[HSEsol] SnS2 (space group I41/amd), Re substituting for Sn, 1 in 8: calculated maximum gap around the Fermi energy = 1.043 eV, calculated gap between the highest occupied and lowest unoccupied levels = 1.043 eV, net spin magnetization integrated over the cell = 3 μB, largest local magnetic moment (spin contribution) = 1.885 μB; vs expt.: SnS2 (P-3m1): band gap 2.28 eV (single crystal, p-type, halogen-free vapor transport, 5% excess sulfur)
[hybrid DFT (HSE06)] PbFCl-type CaHCl: calculated maximum gap around the Fermi energy = 4.975 eV, calculated gap between the highest occupied and lowest unoccupied levels = 4.975 eV
[hybrid DFT (HSE06)] ordered GaP₀.₃₇₅As₀.₆₂₅ (space group P2), neutral point defect V_P (site 2 of 2), supercell size: 32 atoms: calculated maximum gap around the Fermi energy = 0.307 eV, calculated gap between the highest occupied and lowest unoccupied levels = 0.000 eV
[hybrid DFT (HSE06)] B1 YN, point defect Cd_Y, 1 in every 16 substituted: calculated maximum gap around the Fermi energy = 1.119 eV, calculated gap between the highest occupied and lowest unoccupied levels = 0.000 eV, net spin magnetization integrated over the cell = 1 μB, largest local magnetic moment (spin contribution) = 0.115 μB; vs expt.: undoped YN (Fm-3m): band gap 1.5 eV
[SOGGA] baddeleyite-type TaNO, point defect Lu_Ta, 25% Lu doping: calculated maximum gap around the Fermi energy = 0.872 eV, calculated gap between the highest occupied and lowest unoccupied levels = 0.000 eV; vs expt.: undoped TaNO (P21/c): band gap 2.37 eV (powder, optical)
[PBEsol0] monoclinic NbInO₄: calculated maximum gap around the Fermi energy = 5.507 eV, calculated gap between the highest occupied and lowest unoccupied levels = 5.507 eV
[HISS] Pb6SSe4Te (space group P1), neutral Se vacancy (site 2 of 4), 36-atom cell: calculated maximum gap around the Fermi energy = 0.633 eV, calculated gap between the highest occupied and lowest unoccupied levels = 0.633 eV
[OFR2] Fr₄TeO₅ (space group I4): calculated maximum gap around the Fermi energy = 1.459 eV, calculated gap between the highest occupied and lowest unoccupied levels = 1.459 eV